Compound, Space group, Case, Theory, Remark, Result, lab value
ZrMoS2Te2, P-6m2, -, r2SCAN+rVV10, -, volume 24.0 Å3/atom, -
In5AlSb3As3, P3m1, -, revPBE0, -, calculated band gap Eg 0.75 eV, -
Mn3Pd7, C2/m, spins alternating (010) planes, DFT-LDA, -, electronic density of states near the Fermi level (within about 0.4 eV) 0.791 states/eV per atom; max. atomic spin moment ms 3.914 μ_B, -
ZnNbF6, Fm-3m, -0.5% biaxial strain in the (001) plane, PET-MAD-S 1.6 (machine-learned potential), -, volume 15.8 Å3/atom, -
Nb3BC3, Imm2, -, HSE, -, volume 10.4 Å3/atom, -
Au2HfSSe2, C2/m, -, HSE, -, calculated band gap Eg 1.14 eV, -
In4Cd3, R-3m, at 4.5 GPa, r²SCAN, "doubtful: the k-mesh, or the interpolation on it, may be too coarse", a-axis lattice constant 5.043 Å; c-axis length 21.97 Å; minimum first-shell coordination distance d_min of Cd 3.081 Å; first-shell Cd bond distance (max.) 3.605 Å, -
Rh2CoAl4, P4/mmm, -, HSE, -, calculated band gap Eg 0.00 eV, -
CdAg3, Pm-3m, -, GGA-PBEsol, -, bulk modulus B 107 GPa, -
Ag2GeS3, Cc, "+3% biaxial strain in the (001) plane, other dimensions held", HSE, -, calculated band gap Eg 1.29 eV, unstrained Ag2GeS3 (Cmc21): band gap 1.98 eV (optical absorption edge)
In2ScPd3, P4/mmm, -, GGA-PBEsol, -, volume 17.2 Å3/atom, -
InSc2CSn, P4/mmm, -, r2SCAN-L, -, enthalpy of formation -0.37 eV per atom, -
MgCu2TiTe4, Fmm2, -, PBE0, -, calculated band gap Eg 2.03 eV, -
AuAlSe2, I-42d, -, mBEEF, -, hole effective mass (harmonic mean over directions) 0.283 mₑ, -
Na2LiNiH6, Fm-3m, -, r²SCAN, -, electronic density of states near the Fermi level (within about 0.2 eV) 0.247 states/eV per atom, -
ZrMo3S8, Imm2, +2% biaxial strain in the (010) plane, r2SCAN+D3(BJ), "doubtful: the average over energy may be far from the value at the Fermi level itself, and can even change the other way", electronic density of states near the Fermi level (within about 0.4 eV) 0.284 states/eV per atom, -